Simulation summary

Task: estimate the SevenNet-l3i5 (machine-learned potential) result for SrTiO3 [Pm-3m] (on the lattice of SrMnO3).
Answer: polycrystalline P-wave velocity 8.312 km/s, transverse sound velocity v_t of the polycrystalline aggregate 4.593 km/s and elastic Debye temperature θ_D 672.1 K
In experiments on SrTiO3 (Pm-3m), the Debye temperature is 515 K (from heat capacity below 9 K, on a single crystal). In experiments on SrTiO3 (perovskite, Pm-3m), the transverse speed of sound is 4.77 km/s (isotropic aggregate value). In experiments on unstrained SrTiO3 (perovskite, cubic, Pm-3m), the longitudinal speed of sound is 8.029 km/s (298 K, Hill average of single-crystal constants, ultrasonic pulse).

Task: estimate the DFT-PBEsol result for MoN2Ti [P-6, No. 174] (uniaxially strained by -1.5% along [1-100]).
Answer: cell volume per atom 10.1 A^3/atom

Task: estimate the HSE06@PBE result for Ge2Hg3K2Se8 [C2, No. 5].
Answer: theoretical band-gap energy 1.71 eV

Q: What does DFT-PBE give for IrRu [R-3m]?
A: The N(E) within ~0.4 eV of E_F is 0.914 states/eV per atom.

Q: What does optB88-vdW give for fcc Ir [Fm-3m, No. 225]?
A: The C44 is 246.9 GPa.
As measured, Ir (Fm-3m) has a C44 of 263 GPa (fcc).

Task: estimate the PET-MAD-S 1.6 (machine-learned potential) result for Cu6PbSn [Pmm2, No. 25].
Answer: G_VRH 33.97 GPa, modulus of elasticity (Hill average) 91.30 GPa, polycrystalline Poisson's ratio ν (Hill average) 0.344, polycrystalline P-wave velocity 3.775 km/s, transverse sound velocity v_t of the polycrystalline aggregate 1.843 km/s and elastic Debye temperature θ_D 251.7 K

Q: What does DFT-PBEsol give for AlGaTi [I41md, No. 109] (uniaxially strained by +2% along [001])?
A: The N(E) within ~0.4 eV of E_F is 0.443 states/eV per atom, the energy relative to the unstrained structure is 3.412 meV atom⁻¹ and the uniaxial stress σ (positive in tension) is 3.786 GPa.

Q: What does rSCAN give for AgW2 [P-3m1, No. 164]?
A: The N(E) within ~0.2 eV of E_F is 0.734 states/eV per atom and the avg. Fermi velocity v_F is 4.352 10⁵ m/s.

Task: estimate the DFT-PBEsol result for AuBiCo2O4 [C2/m, No. 12] ((001) plane strained biaxially by -3%, remaining dimensions unchanged).
Answer: mean nearest-neighbour distance 1.979 angstrom, min. Bi–1NN distance 2.263 angstrom and longest Bi bond length in the first coordination shell 2.263 angstrom

Task: estimate the DFT-PBEsol result for a sheet of TaPtS3Se (-1% biaxial strain in its plane).
Answer: N(E) within ~0.2 eV of E_F 0.602 states/eV per atom, energy relative to the unstrained structure 2.296 meV atom⁻¹ and average in-plane stress (tensile positive) -0.983 N/m

Task: estimate the HSE06@PBE result for an ultrathin sheet of AgI2In (-0.8% uniaxial strain along the shortest lattice vector).
Answer: electron affinity χ 3.19 eV

Q: What does DFT-r2SCAN give for In3Al5N8 [P3m1]?
A: The lattice parameter a is 3.258 angstrom, the c is 21.36 angstrom, the ρ_calc is 5.001 g/cc and the mean nearest-neighbour distance is 1.937 angstrom.